Simulation summary

Q: What does PBE give for HoCoSi (Pnma, #62)?
A: The mean atomic volume is 16.4 Å^3/atom.

Q: What does SevenNet-0 (machine-learned potential) give for GeSnO3 (Amm2, #38)?
A: The mean atomic volume is 14.1 Å^3/atom.

Q: What does MACE-MPA-0 (machine-learned potential) give for MgZnTe2 (Cm, #8)?
A: The mean atomic volume is 32.3 Å^3/atom.

Experimentally, PbTe (Fm-3m) has a volume of 33.90 Å³/atom (diffraction).
Q: What does LDA give for rock-salt PbTe?
A: The mean atomic volume is 32.1 Å^3/atom.

Q: What does GFN1-xTB (tight binding) give for In4AlGa3N7P (Pm)?
A: The mean atomic volume is 15.9 Å^3/atom.

Task: estimate the bond-order (force field) result for CdZnTe2 (Pmm2).
Answer: mean atomic volume 30.6 Å^3/atom

Experiment gives ScAlO3 (Pnma) a volume of 9.30 Å³/atom (293 K, diffraction).
Task: estimate the SevenNet-l3i5 (machine-learned potential) result for ScAlO3 (Cm, #8).
Answer: mean atomic volume 11.0 Å^3/atom

Task: estimate the PBEsol result for SrTi2ZrO6 (P4/mmm) (at 12 GPa).
Answer: mean atomic volume 10.8 Å^3/atom

Task: estimate the r2SCAN result for MgZnO2 (C2/m) (+3% uniaxial strain along [010]).
Answer: mean atomic volume 9.7 Å^3/atom

Q: What does PBE give for ScYN2 (C2/m, #12)?
A: The mean atomic volume is 13.1 Å^3/atom.

Q: What does PET-MAD-S 1.6 (machine-learned potential) give for VMo3P4 (Pmm2)?
A: The mean atomic volume is 14.1 Å^3/atom.

Q: What does PBE give for MoCr3O8 (Cmmm)?
A: The mean atomic volume is 10.2 Å^3/atom.

Experiment gives Pt2Si (I4/mmm) a volume of 15.49 Å³/atom (diffraction).
Task: estimate the PBE result for Pt2Si (Fm-3m, #225).
Answer: mean atomic volume 15.8 Å^3/atom

Task: estimate the PET-OMAD-S (machine-learned potential) result for Ti3Nb3Al2C4 (P3m1, #156) ((0001)-plane biaxial strain: +1%).
Answer: mean atomic volume 12.9 Å^3/atom

Q: What does PBE+D3(BJ) give for Mo2Se3Te (P3m1, #156)?
A: The mean atomic volume is 20.8 Å^3/atom.

Task: estimate the PBE result for MnZnOTe (P3m1, #156).
Answer: mean atomic volume 20.7 Å^3/atom

Task: estimate the MACE-MPA-0 (machine-learned potential) result for Mo2Co (Fm-3m) (remark: not the ground state).
Answer: mean atomic volume 15.5 Å^3/atom

Q: What does SevenNet-l3i5+D3(BJ) (machine-learned potential) give for MgHgZnTe3 (C2221)?
A: The mean atomic volume is 32.1 Å^3/atom.

Experimentally, ScS (Fm-3m) has a volume of 17.23 Å³/atom (diffraction).
Task: estimate the WC result for rock-salt ScS (Fm-3m).
Answer: mean atomic volume 17.2 Å^3/atom

Q: What does r²SCAN+D3(BJ) give for Au2AgSn (Amm2, #38)?
A: The mean atomic volume is 18.6 Å^3/atom.

Task: estimate the PET-OMat-S (machine-learned potential) result for Sn2CSi (P3m1, #156).
Answer: mean atomic volume 22.0 Å^3/atom

Q: What does LDA give for TaNbVN3 (P3m1, #156) (uniaxial [1-100] strain of +2%)?
A: The mean atomic volume is 9.9 Å^3/atom.

Q: What does TPSS give for HgZnSe2 (P3m1)?
A: The mean atomic volume is 26.7 Å^3/atom.

As measured, unstrained CdTe (F-43m) has a volume of 34.01 Å³/atom (diffraction).
Task: estimate the PW91 result for zinc-blende CdTe (F-43m, #216) (uniaxial [001] strain of +1.6%).
Answer: mean atomic volume 36.4 Å^3/atom